[G0W0@HSE06] CsSmGeSe4 in P212121, r2SCAN+rVV10 optimized structure (remark: 4f levels left out): computed smallest direct gap = 3.43 eV; vs measured: band gap = 2.2 eV
[BLYP] CaV2O6 in C2/m (remark: it relaxed far from the starting structure): computed smallest direct gap = 2.74 eV
[revTPSS] cubic La2O3 in Ia-3: computed smallest direct gap = 3.78 eV; vs measured: La2O3 (C-form, Ia-3): optical gap = 5.6 eV (film, onset of strong absorption, UV absorption edge)
[r2SCAN0] c-Zr3N4 in I-43d, using the r²SCAN-relaxed structure: computed smallest direct gap = 2.51 eV; vs measured: band gap = 1.6 eV (cubic Th3P4 type, direct; spectroscopy combined with theory, soft X-ray spectroscopy)
[an optimally tuned hybrid with spin-orbit coupling] 2H-MoSe2 in P63/mmc, r2SCAN+rVV10 optimized structure: computed smallest direct gap = 1.63 eV; vs measured: smallest direct gap = 1.6 eV (2H)
[optB88-vdW] chalcopyrite AgAlS2 in I-42d: computed smallest direct gap = 1.89 eV; vs measured: band gap = 3.13 eV (chalcopyrite)
[vdW-DF-cx] orthorhombic SiS2: computed smallest direct gap = 2.97 eV
[revTPSS] K4Ge(P2S6)2 in C2/c: computed smallest direct gap = 2.44 eV
[r2SCAN0] monoclinic NiP2, using the r²SCAN-relaxed structure: computed smallest direct gap = 2.32 eV; vs measured: optical gap = 0.73 eV (300 K, direct)
[optB86b-vdW] orthorhombic Ta3N5: computed smallest direct gap = 1.46 eV
[an optimally tuned hybrid with spin-orbit coupling] Cs2Hg6S7 in P42nm, r2SCAN+rVV10 optimized structure: computed smallest direct gap = 1.92 eV; vs measured: band gap = 1.63 eV (tetragonal)
[DD-RSH-CAM with spin-orbit coupling] sillenite Bi12GeO20, using the r²SCAN-relaxed structure: computed smallest direct gap = 4.23 eV
[DFT-PBE] trirutile NiTa2O6: computed smallest direct gap = 1.49 eV
[DD-r2SCANH with spin-orbit coupling] AgNbO3 in Pbcm, using the r²SCAN-relaxed structure: computed smallest direct gap = 3.41 eV; vs measured: optical gap = 2.8 eV (roughly, at an unstated temperature, by optical absorption, on a polycrystal)
[G0W0@r2SCAN] zinc-blende AlP in F-43m, on the r2SCAN structure: computed smallest direct gap = 4.49 eV; vs measured: smallest direct gap = 3.6 eV (298 K)
[PBEsol-1/2] TiS3 in P21/m, r2SCAN+rVV10 optimized structure: computed smallest direct gap = 0.57 eV; vs measured: band gap = 0.9 eV (77 K, photocurrent spectroscopy)